Computed values

formula & symmetry & case & theory & remark & result & measured \\
\hline
Zr2VC3 & Immm & - & r²SCAN & - & volume 11.7 Å³ per atom & - \\
ZrNF & P2$_1$/c, #14 & - & r²SCAN & - & bulk modulus 162 GPa & - \\
Ba$_3$NiTa$_2$O$_9$ & P$\bar{3}$m1, #164 & - & HSE06 & - & energy of formation -2.93 eV per atom & - \\
Ni$_3$In & Pm$\bar{3}$m, #221 & - & r²SCAN & - & computed band gap 0.00 eV & Ni3In (P63/mmc): band gap = 0 eV (a metal, no gap) \\
OsGa$_2$ & Fddd, #70 & start: r²SCAN & GW (G0W0 from r2SCAN) & - & computed band gap 1.01 eV & - \\
Sc5SbSe4 & Immm & - & r2SCAN+rVV10 & - & bulk modulus 86 GPa & - \\
Ag2InBO4 & I-4 & - & r²SCAN & - & volume 12.4 Å³ per atom & - \\
FePd$_5$(010) surface & Cmmm, #65 & - & r²SCAN & - & surface energy 1.64 J/m² & - \\
CdGaPS(01$\bar{1}$5) surface & R3m, #160 & - & r²SCAN & may be polar & surface energy 0.85 J/m² & - \\
CaMoO$_3$ & Pnma, #62 & - & HSE06 & - & computed band gap 1.20 eV & - \\
orthorhombic Au3In3Nd & Pmmn & - & r²SCAN & 4f levels left out & computed band gap 0.00 eV & - \\
YSc2Al & Immm & - & r²SCAN & - & computed band gap 0.00 eV & - \\
Tc$_3$Co & P6$_3$/mmc, #194 & - & r²SCAN & - & energy of formation 0.00 eV per atom & - \\
AlN & F$\bar{4}$3m, #216 & - & r²SCAN & - & volume 10.4 Å³ per atom & AlN (P63mc): volume = 10.43 Å³/atom (diffraction) \\
Ca5Sb3 & P63/mcm & - & r2SCAN+rVV10 & - & bulk modulus 41 GPa & - \\
T2-MgAl2C2 & P-3m1 & - & AFQMC on cohesion (with the RPA's size correction) & - & cohesive energy by AFQMC 4.96 eV per atom; share of the cohesive energy that comes from correlation 34 % & - \\
Li2Ca4Si4O13 & P-1 & - & r²SCAN & - & energy of formation -3.05 eV per atom & - \\
maldonite (Au$_2$Bi) & - & - & r²SCAN & - & bulk modulus 111 GPa & - \\
SrMn$_4$O$_8$ & P2$_1$/c, #14 & - & HSE06 & - & bulk modulus in HSE06 83 GPa; shear modulus in HSE06 58 GPa; Young's modulus in HSE06 141 GPa; acoustic impedance 27.56 MRayl & - \\
RuAl$_{12}$ & Im$\bar{3}$, #204 & - & r²SCAN & - & energy of formation -0.18 eV per atom & - \\
Zn$_3$BeSe$_4$ & I$\bar{4}$2m, #121 & - & HSE06 & - & computed least direct gap 3.04 eV & - \\
Cu$_2$FeI$_4$ & I$\bar{4}$2m, #121 & - & HSE06 & - & volume 33.0 Å³ per atom & - \\
Nb3Al2 & I4/mmm & - & r²SCAN & - & density 6.45 g/cm³; energy above competing phases 146 meV/atom; cohesive energy 5.52 eV/atom; states at Fermi level 0.82 per eV per atom & - \\
KPt2S3 & R-3m & (0001) surface & r²SCAN & - & surface energy 0.18 J/m² & - \\